Calculated properties

Q: What does r²SCAN give for ZrNa2Se3 (space group C2/m)?
A: The a-axis lattice constant is 6.954 angstrom, the lattice parameter b is 12.06 angstrom, the c-axis lattice parameter is 7.248 angstrom, the theoretical density is 4.321 g cm⁻³, the mean NN distance is 2.773 angstrom and the angle between the a and c axes of the conventional cell is 108.9 degrees.
In the lab, it shows a = 6.952, b = 12.01, c = 7.257 Å (single crystal, single-crystal X-ray diffraction, on the paper's own axes).

Q: What does GGA-PBEsol give for CaMg2Sb2 (space group P-3m1) (+1% biaxial strain in the (0001) plane)?
A: The a-axis lattice constant is 4.689 angstrom, the c-axis lattice parameter is 7.414 angstrom, the theoretical density is 3.907 g cm⁻³, the mean NN distance is 2.939 angstrom, the min. Sb–1NN distance is 2.862 angstrom and the largest Sb–ligand distance in the first coordination shell is 3.245 angstrom.
When unstrained CaMg2Sb2 (Al2CaSi2 type, P-3m1) is measured, a = 4.66, c = 7.58 Å (X-ray diffraction) and the density is 3.95 g/cm³ (direct density measurement).

Q: What does GGA-PBEsol give for Cu3Ag2 (space group C2/m)?
A: The a-axis lattice constant is 4.692 angstrom, the lattice parameter b is 2.716 angstrom, the c-axis lattice parameter is 10.83 angstrom, the theoretical density is 9.877 g cm⁻³, the mean NN distance is 2.572 angstrom and the mean Ag–neighbor distance (12 nearest neighbors) is 2.759 angstrom.

Q: What does r²SCAN give for AlInSc2N4 (space group R3m) ((0001) biaxial strain, ε = +0.75%)?
A: The a-axis lattice constant is 3.168 angstrom, the c-axis lattice parameter is 30.65 angstrom, the theoretical density is 5.380 g cm⁻³, the mean NN distance is 2.205 angstrom, the min. N–1NN distance is 2.130 angstrom and the largest N–ligand distance in the first coordination shell is 2.324 angstrom.

Task: estimate the r²SCAN result for ScPtF6 (space group P-1).
Answer: a-axis lattice constant 5.120 angstrom, c-axis lattice parameter 5.553 angstrom, theoretical density 5.295 g cm⁻³ and mean NN distance 1.974 angstrom

Q: What does r²SCAN give for KHI2 (space group I4/mcm)?
A: The a-axis lattice constant is 8.044 angstrom, the c-axis lattice parameter is 8.648 angstrom, the theoretical density is 3.489 g cm⁻³ and the mean NN distance is 2.357 angstrom.

Task: estimate the r²SCAN result for GaInCu2Te4 (space group I-42m) ((001) biaxial strain, ε = +1%).
Answer: a-axis lattice constant 6.202 angstrom, c-axis lattice parameter 12.07 angstrom, theoretical density 5.878 g cm⁻³, mean NN distance 2.625 angstrom, min. Te–1NN distance 2.585 angstrom and largest Te–ligand distance in the first coordination shell 2.833 angstrom

Q: What does GGA-PBEsol give for SnCu2S3 (space group Cc) (9 GPa)?
A: The a-axis lattice constant is 6.402 angstrom, the lattice parameter b is 11.07 angstrom, the c-axis lattice parameter is 6.406 angstrom, the theoretical density is 5.314 g cm⁻³, the mean NN distance is 2.223 angstrom and the min. Sn–1NN distance is 2.363 angstrom.
As measured, SnCu2S3 (Cc) has a = 6.66, b = 11.54, c = 6.66 Å (powder, XRD, on the paper's own axes). As measured, SnCu2S3 (monoclinic, Cc) at ambient pressure has a density of 4.708 g/cm³ (single crystal, X-ray density).

Q: What does r²SCAN give for GaAgSc (space group P-6m2)?
A: The a-axis lattice constant is 4.465 angstrom, the c-axis lattice parameter is 3.195 angstrom, the theoretical density is 6.699 g cm⁻³, the mean NN distance is 2.729 angstrom, the min. Ga–1NN distance is 2.578 angstrom and the largest Ga–ligand distance in the first coordination shell is 2.578 angstrom.

Task: estimate the HSE result for CaIn2SnO6 (space group R3) (at 12 GPa).
Answer: a-axis lattice constant 5.427 angstrom, c-axis lattice parameter 14.27 angstrom, theoretical density 6.632 g cm⁻³, mean NN distance 2.065 angstrom, min. Ca–1NN distance 2.197 angstrom and largest Ca–ligand distance in the first coordination shell 2.375 angstrom

Task: estimate the GGA-PBEsol result for Mg3ZnO4 (space group R-3m).
Answer: a-axis lattice constant 2.992 angstrom, c-axis lattice parameter 29.22 angstrom, theoretical density 4.449 g cm⁻³ and mean NN distance 2.106 angstrom

Q: What does r2SCAN+D3(BJ) give for monoclinic SiAs (space group C2/m) (at 3 GPa)?
A: The a-axis lattice constant is 15.26 angstrom, the lattice parameter b is 3.642 angstrom, the c-axis lattice parameter is 9.229 angstrom, the theoretical density is 4.114 g cm⁻³, the mean NN distance is 2.334 angstrom and the min. As–1NN distance is 2.352 angstrom.
In experiments on SiAs (C2/m), b = 3.668, c = 9.529 Å (X-ray diffraction, on the paper's own axes). In experiments on SiAs (C2/m) at ambient pressure, the density is 3.76 g/cm³.

Task: estimate the r²SCAN result for NaMgP (space group P4/nmm).
Answer: a-axis lattice constant 4.292 angstrom, c-axis lattice parameter 6.887 angstrom, theoretical density 2.049 g cm⁻³ and mean NN distance 2.690 angstrom

Task: estimate the r²SCAN result for alpha-PbO2 (under uniaxial strain of -0.5% in the [100] direction).
Answer: a-axis lattice constant 5.020 angstrom, lattice parameter b 5.965 angstrom, c-axis lattice parameter 5.490 angstrom, theoretical density 9.664 g cm⁻³, mean NN distance 2.136 angstrom and min. O–1NN distance 2.136 angstrom
As measured, PbO2 (Pbcn) has a = 4.948, b = 5.951, c = 5.497 Å (diffraction, on the paper's own axes). As measured, unstrained PbO2 (α, columbite, Pbcn) has a density of 9.8 g/cm³ (X-ray density).

Task: estimate the HSE result for NaY2AgSe4 (space group P2/m) (-1% uniaxial strain along [010]).
Answer: a-axis lattice constant 7.204 angstrom, lattice parameter b 4.087 angstrom, c-axis lattice parameter 7.156 angstrom, theoretical density 5.225 g cm⁻³, mean NN distance 2.884 angstrom and min. Se–1NN distance 2.850 angstrom

Q: What does r2SCAN+D3(BJ) give for HfTiPtSe6 (space group P3m1)?
A: The a-axis lattice constant is 3.675 angstrom, the c-axis lattice parameter is 17.64 angstrom, the theoretical density is 7.205 g cm⁻³ and the mean NN distance is 2.576 angstrom.